Calculated properties

When ScMo in P4/nmm is calculated with r2SCAN (remark: metallic, and in good metals electrons carry most of the heat), the electronic thermal conductivity by Wiedemann Franz at 300 K is 39 W/(m K), the bulk over shear modulus is 1.81, the longitudinal sound speed is 5.37 km/s, the transverse sound speed is 3.03 km/s, the mean sound speed is 3.37 km/s, the Debye temperature is 372 K and the minimum lattice thermal conductivity is 0.88 W/(m K).

When TiNbZn₂ in P4/mmm is calculated with r2SCAN (remark: metallic, and in good metals electrons carry most of the heat), the electronic thermal conductivity by Wiedemann Franz at 300 K is 39 W/(m K), the bulk over shear modulus is 2.04, the longitudinal sound speed is 5.52 km/s, the transverse sound speed is 3.00 km/s, the mean sound speed is 3.35 km/s, the Debye temperature is 400 K and the minimum lattice thermal conductivity is 1.0 W/(m K).

When Hf₂NbGa in P4/mmm is calculated with r2SCAN (remark: metallic, and in good metals electrons carry most of the heat), the electronic thermal conductivity by Wiedemann Franz at 300 K is 17 W/(m K), the bulk over shear modulus is 2.88, the longitudinal sound speed is 4.02 km/s, the transverse sound speed is 1.96 km/s, the mean sound speed is 2.20 km/s, the Debye temperature is 245 K and the minimum lattice thermal conductivity is 0.62 W/(m K).

When TiWRh6 in P-6m2 is calculated with r2SCAN (remark: metallic, and in good metals electrons carry most of the heat), the electronic thermal conductivity by Wiedemann Franz at 300 K is 53 W/(m K), the bulk over shear modulus is 1.99, the longitudinal sound speed is 6.13 km/s, the transverse sound speed is 3.36 km/s, the mean sound speed is 3.75 km/s, the Debye temperature is 463 K and the minimum lattice thermal conductivity is 1.2 W/(m K).

We ran r2SCAN on BaMgPt₂In in I-4m2 (remark: metallic, and in good metals electrons carry most of the heat) and found that its electronic thermal conductivity by Wiedemann Franz at 300 K is 43 W/(m K), its bulk over shear modulus is 3.21, its longitudinal sound speed is 3.43 km/s, its transverse sound speed is 1.61 km/s, its mean sound speed is 1.81 km/s, its Debye temperature is 188 K and its minimum lattice thermal conductivity is 0.45 W/(m K).

When Sc₃MgZn₄ in I4/mmm is calculated with r2SCAN (remark: metallic, and in good metals electrons carry most of the heat), the electronic thermal conductivity by Wiedemann Franz at 300 K is 29 W/(m K), the bulk over shear modulus is 1.53, the longitudinal sound speed is 5.44 km/s, the transverse sound speed is 3.22 km/s, the mean sound speed is 3.56 km/s, the Debye temperature is 405 K and the minimum lattice thermal conductivity is 0.96 W/(m K).

When Y2CuAu in Fm-3m is calculated with r2SCAN (remark: metallic, and in good metals electrons carry most of the heat), the electronic thermal conductivity by Wiedemann Franz at 300 K (PBEsol) is 26 W/(m K), the bulk over shear modulus is 2.43, the longitudinal sound speed is 4.01 km/s, the transverse sound speed is 2.07 km/s, the mean sound speed is 2.32 km/s, the Debye temperature is 246 K and the minimum lattice thermal conductivity is 0.58 W/(m K).

We ran r2SCAN on SrMgIn₂Al in I-4m2 (remark: metallic, and in good metals electrons carry most of the heat) and found that its electronic thermal conductivity by Wiedemann Franz at 300 K is 46 W/(m K), its bulk over shear modulus is 1.38, its longitudinal sound speed is 4.39 km/s, its transverse sound speed is 2.67 km/s, its mean sound speed is 2.94 km/s, its Debye temperature is 295 K and its minimum lattice thermal conductivity is 0.61 W/(m K).

When TaNb₂Sn in Ama2 is calculated with r2SCAN (remark: metallic, and in good metals electrons carry most of the heat), the electronic thermal conductivity by Wiedemann Franz at 300 K is 4.4 W/(m K), the bulk over shear modulus is 4.75, the longitudinal sound speed is 4.59 km/s, the transverse sound speed is 1.86 km/s, the mean sound speed is 2.11 km/s, the Debye temperature is 237 K and the minimum lattice thermal conductivity is 0.66 W/(m K).

We ran r2SCAN on Co₂RuAl₃ in P4/mmm (remark: metallic, and in good metals electrons carry most of the heat) and found that its electronic thermal conductivity by Wiedemann Franz at 300 K is 110 W/(m K), its bulk over shear modulus is 1.44, its longitudinal sound speed is 7.19 km/s, its transverse sound speed is 4.32 km/s, its mean sound speed is 4.78 km/s, its Debye temperature is 620 K and its minimum lattice thermal conductivity is 1.7 W/(m K).

When Ag4SnSb in P4mm is calculated with r2SCAN (remark: metallic, and in good metals electrons carry most of the heat), the electronic thermal conductivity by Wiedemann Franz at 300 K (PBEsol) is 56 W/(m K), the bulk over shear modulus is 4.81, the longitudinal sound speed is 3.34 km/s, the transverse sound speed is 1.35 km/s, the mean sound speed is 1.52 km/s, the Debye temperature is 165 K and the minimum lattice thermal conductivity is 0.44 W/(m K).

We ran r2SCAN on Hf₂CN in P4/mmm (remark: metallic, and in good metals electrons carry most of the heat) and found that its electronic thermal conductivity by Wiedemann Franz at 300 K is 60 W/(m K), its bulk over shear modulus is 1.30, its longitudinal sound speed is 6.39 km/s, its transverse sound speed is 3.94 km/s, its mean sound speed is 4.35 km/s, its Debye temperature is 565 K and its minimum lattice thermal conductivity is 1.5 W/(m K).

When MgPd₅P in P4/mmm is calculated with r2SCAN (remark: metallic, and in good metals electrons carry most of the heat), the electronic thermal conductivity by Wiedemann Franz at 300 K is 66 W/(m K), the bulk over shear modulus is 2.61, the longitudinal sound speed is 5.11 km/s, the transverse sound speed is 2.57 km/s, the mean sound speed is 2.88 km/s, the Debye temperature is 348 K and the minimum lattice thermal conductivity is 0.93 W/(m K).

We ran r2SCAN on TaRhCu₄ in F-43m (remark: metallic, and in good metals electrons carry most of the heat) and found that its electronic thermal conductivity by Wiedemann Franz at 300 K is 32 W/(m K), its bulk over shear modulus is 2.42, its longitudinal sound speed is 5.32 km/s, its transverse sound speed is 2.74 km/s, its mean sound speed is 3.07 km/s, its Debye temperature is 393 K and its minimum lattice thermal conductivity is 1.1 W/(m K).

When LaPd₂Si₂ in I4/mmm is calculated with r2SCAN (remark: metallic, and in good metals electrons carry most of the heat), the electronic thermal conductivity by Wiedemann Franz at 300 K is 42 W/(m K), the bulk over shear modulus is 2.20, the longitudinal sound speed is 5.29 km/s, the transverse sound speed is 2.81 km/s, the mean sound speed is 3.14 km/s, the Debye temperature is 355 K and the minimum lattice thermal conductivity is 0.87 W/(m K).

When Pd₅TlP in P4/mmm is calculated with r2SCAN (remark: metallic, and in good metals electrons carry most of the heat), the electronic thermal conductivity by Wiedemann Franz at 300 K is 53 W/(m K), the bulk over shear modulus is 2.99, the longitudinal sound speed is 4.50 km/s, the transverse sound speed is 2.16 km/s, the mean sound speed is 2.43 km/s, the Debye temperature is 288 K and the minimum lattice thermal conductivity is 0.78 W/(m K).

We ran r2SCAN on fcc rhodium (remark: metallic, and in good metals electrons carry most of the heat) and found that its electronic thermal conductivity by Wiedemann Franz at 300 K is 160 W/(m K), its bulk over shear modulus is 1.75, its longitudinal sound speed is 6.34 km/s, its transverse sound speed is 3.61 km/s, its mean sound speed is 4.01 km/s, its Debye temperature is 499 K and its minimum lattice thermal conductivity is 1.3 W/(m K). As measured, it has a longitudinal speed of sound of 6 km/s (polycrystal), a transverse speed of sound of 3470 m/s, or 3.47 km/s and a Debye temperature of 480 K (0 K).

We ran r2SCAN on YNiIn in P-62m (remark: metallic, and in good metals electrons carry most of the heat) and found that its electronic thermal conductivity by Wiedemann Franz at 300 K is 16 W/(m K), its bulk over shear modulus is 2.86, its longitudinal sound speed is 4.34 km/s, its transverse sound speed is 2.12 km/s, its mean sound speed is 2.38 km/s, its Debye temperature is 261 K and its minimum lattice thermal conductivity is 0.65 W/(m K).

When CaRu₂Ge₂B in P4/mmm is calculated with r2SCAN (remark: metallic, and in good metals electrons carry most of the heat), the electronic thermal conductivity by Wiedemann Franz at 300 K (PBEsol) is 18 W/(m K), the bulk over shear modulus is 1.66, the longitudinal sound speed is 6.14 km/s, the transverse sound speed is 3.55 km/s, the mean sound speed is 3.94 km/s, the Debye temperature is 467 K and the minimum lattice thermal conductivity is 1.2 W/(m K).

When ZrZn₃ in P6₃/mmc is calculated with r2SCAN (remark: metallic, and in good metals electrons carry most of the heat), the electronic thermal conductivity by Wiedemann Franz at 300 K is 22 W/(m K), the bulk over shear modulus is 2.62, the longitudinal sound speed is 4.77 km/s, the transverse sound speed is 2.40 km/s, the mean sound speed is 2.69 km/s, the Debye temperature is 317 K and the minimum lattice thermal conductivity is 0.84 W/(m K).

We ran r2SCAN on Hf₃Ru₂Pd in P4/mmm (remark: metallic, and in good metals electrons carry most of the heat) and found that its electronic thermal conductivity by Wiedemann Franz at 300 K (PBEsol) is 20 W/(m K), its bulk over shear modulus is 2.72, its longitudinal sound speed is 4.56 km/s, its transverse sound speed is 2.26 km/s, its mean sound speed is 2.54 km/s, its Debye temperature is 292 K and its minimum lattice thermal conductivity is 0.76 W/(m K).

When NdIrGe in Pnma is calculated with r2SCAN (remark: metallic, and in good metals electrons carry most of the heat), the electronic thermal conductivity by Wiedemann Franz at 300 K is 13 W/(m K), the bulk over shear modulus is 3.06, the longitudinal sound speed is 4.07 km/s, the transverse sound speed is 1.94 km/s, the mean sound speed is 2.18 km/s, the Debye temperature is 239 K and the minimum lattice thermal conductivity is 0.60 W/(m K).

We ran r2SCAN on ZrTa₃C₄ in I4/mmm (remark: metallic, and in good metals electrons carry most of the heat) and found that its electronic thermal conductivity by Wiedemann Franz at 300 K (PBEsol) is 43 W/(m K), its bulk over shear modulus is 1.42, its longitudinal sound speed is 7.02 km/s, its transverse sound speed is 4.23 km/s, its mean sound speed is 4.68 km/s, its Debye temperature is 617 K and its minimum lattice thermal conductivity is 1.7 W/(m K).

We ran r2SCAN on SrZn₂GaSi in I4mm (remark: metallic, and in good metals electrons carry most of the heat) and found that its electronic thermal conductivity by Wiedemann Franz at 300 K is 46 W/(m K), its bulk over shear modulus is 1.28, its longitudinal sound speed is 5.02 km/s, its transverse sound speed is 3.11 km/s, its mean sound speed is 3.43 km/s, its Debye temperature is 379 K and its minimum lattice thermal conductivity is 0.86 W/(m K).